First-principles data

formula & symmetry & system & experiment & theory & static permittivity \\
\hline
normal spinel Mg2SnO4 & Fd-3m & at 10 GPa & Mg2SnO4 (alloy, Fd-3m) at ambient pressure: static permittivity 7.6 (microwave cavity) & PBEsol & 9.3 \\